hybrid DFT (HSE06) gives tetragonal AgGaTe$_{2}$ (#122) a hole Fermi surface complexity factor (HSE06) of 0.9, a m$_{h}$* in the lightest direction (HSE06) of 0.24 mₑ, a m$_{h}$* in the heaviest direction (HSE06) of 0.51 mₑ, a HSE06 minimum direct VB1–VB2 splitting near the VBM of 0.10 eV, an assured p-type complexity factor at the HSE06 level of 0.9 and an assured valence-band density of states effective mass at the HSE06 level of 0.36 mₑ.
DFT (r2SCAN) predicts that the (0001) surface of YPd2In (P63/mmc) has a surface energy σ of 1.26 J/m^2.
G0W0 with spin-orbit coupling predicts that trigonal Ba$_{4}$Nb$_{2}$O$_{9}$ (#165) has a theoretical band gap E$_{g}$ of 5.41 eV.
DFT (r2SCAN) gives orthorhombic Ag$_{5}$Al$_{3}$ (#38) a width of the photon-energy interval showing hyperbolic behaviour of 0.00 eV, a chroma C* of 5, a perceptual lightness L* of 83, a CIE a* of -3, a CIE 1976 colour parameter b* of -4 and a smallest principal plasma frequency ħω_p of 6.88 eV.
PBEsol, with the gap widened to HSE06's predicts that defect chalcopyrite ZnAl$_{2}$Te$_{4}$ (carriers: holes) has an ion-clamped dielectric constant (E$_{g}$ increased to the HSE06 value) of 7.1 and a static dielectric constant with the band gap corrected to the HSE06 value of 9.6.
hybrid DFT (HSE06) gives cubic Na$_{2}$MoO$_{4}$ (#227) a highest Γ-point phonon frequency without LO–TO splitting (HSE06) of 938 1/cm, a Raman scattering efficiency of the strongest peak above 50 cm⁻¹ (HSE06) of 89.1 10⁻⁹ per cm and steradian, a HSE06 differential Raman cross section per unit volume summed over all non-LO lines above 50 cm⁻¹ of 218.1 10⁻⁹ per cm and steradian and an area of the most intense Raman band as a percentage of the total spectral area (HSE06) of 41 %. When it is measured, the highest zone-centre phonon is 888 cm⁻¹ (cubic spinel, powder, 300 K, Raman spectroscopy).
HISS gives orthorhombic MgGaH$_{5}$ (#62) a HISS-predicted energy gap of 5.52 eV and a theoretical E$_{g}$^dir − E$_{g}$ (HISS) of 0.05 eV.
hybrid DFT (HSE06) predicts that hexagonal Sc$_{2}$O$_{2}$S (#194) has a theoretical min. direct gap of 3.79 eV.